C in strained Al₁₆Ga₂₈In₄N₄₈ (ε = +2%) by VASP (PBEsol, Makov-Payne) → (+/−) depth -0.560 eV, correlation energy U 1.19 eV, optical ionisation energy 0.303 eV
hexagonal BeCo₂O₄ (No. 186) by DFT (r2SCAN) → shear modulus 148 GPa, Young's modulus 371 GPa
(210)-oriented cubic InIrLa₃ surface (No. 221) by DFT (PBE) (remark: perhaps lowered by a distortion) → surface energy 0.57 J/m2
Tl displaced from its lattice site in InP by PBEsol Born-Oppenheimer dynamics with relativistic knock-on kinematics → least electron energy that displaces 495 keV
cubic actinium nitride (No. 225) by DFT (r2SCAN) → volume 21.2 Å³/atom
sulvanite-type Cu3VTe4 (P-43m) by hybrid DFT (HSE06) → computed least direct gap 1.34 eV
crystal of ZnTe grown at anion share 0.75 and a temperature of 900 °C, with copper doping of 10^16.7 per cm³ by HSE (33% exact exchange) with PBEsol spin-orbit shift → acceptor level 0.0978 eV
rhombohedral CsIRb (No. 160) by vdW-DF-cx → exfoliation energy 18.9 meV/Å²
halite (table salt) by DFT (r2SCAN) → depth of the self-trapped hole's level 2.90 eV, hole self-trapping energy 0.89 eV
Cr³⁺:Cs₂LiInF₆ (p = 3 GPa) by VASP and PySCF (embedded CASSCF) → ²E level 2.441 eV, ⁴T2 absorption 1.763 eV, emission energy 1.402 eV
(110)-oriented cubic In₃Pd₄Sm surface (No. 229) by RPBE → adsorption energy of C by RPBE 3.56 eV, adsorption energy of CH3 by RPBE 0.95 eV, adsorption energy of C less that of CH3 by RPBE 2.62 eV
rhombohedral Ga₄Ge₃Rh₃ (No. 166) by DFT (PBEsol) → volume 16.1 Å³/atom
rhombohedral Ge₃O₁₄SiY₄ (No. 166) by DFT (r2SCAN) → volume 10.8 Å³/atom
tetragonal Be₄KLaN₄ (No. 140), neutral vacant N site by DFT (r2SCAN) → change of the net moment by a vacancy 0.00 μB
Cu₂O grown in a hydrogen ambient (10^−2 bar, 1100 °C, anion share 1) with K at a doping level of 10^16.1 cm⁻³ and given a post-growth anneal at 650 °C by VASP (PBEsol) (remark: hydrogen from H2 or its compound with the anion, whichever gives it the lower chemical potential) → log10 of the holes per cm³ 20.81, acceptor level 0.145 eV
(112̄0)-oriented hexagonal LiPdSr surface (No. 194) by DFT (r2SCAN) → work function 2.54 eV
(010)-oriented orthorhombic niobium oxytrifluoride surface (No. 44) by r²SCAN+rVV10 → semilocal ionisation energy 9.99 eV, semilocal electron affinity 5.77 eV
(111)-oriented L21 InPd₂Y surface by DFT (r2SCAN) → surface energy 1.37 J/m2
rhombohedral Ba₃F₂Se₂ (No. 166), Ba-site K by the study of a defect (r²SCAN+rVV10, against HSE06's band edges, with one trapped carrier's self-interaction removed) → defect's formation energy in mid-gap, under the growth that favours it -0.25 eV, peak energy of the emission 2.34 eV, defect's classical barrier to capture 3.31 eV
Si: silicon with 1 As and 1 Sb added, and 3 Si removed, in charge state −1, structure 7a8b4c by DFT (r2SCAN) → energy from the start -0.64 eV
cubic rubidium iodate (No. 217) by DFT (r2SCAN) → volume 18.7 Å³/atom; vs experiment: RbIO3 (Pm-3m): volume 18.47 Å³/atom (diffraction)
tetragonal RhY₂ (No. 140) by DFT (PBE) → energy of formation -0.60 eV/atom
hexagonal KPZn (No. 187), gap: HSE06, wavelength: 589, thickness: 500 by an independent-particle absorption spectrum (r²SCAN, shifted to HSE06's gap) → computed height of the onset of absorption above the band gap 0.14 eV, refractive index at 589 nm 2.97, birefringence at 589 nm 1.030
trigonal Al₂Ni₂Si (No. 164) by DFT (r2SCAN) → energy of formation -0.59 eV/atom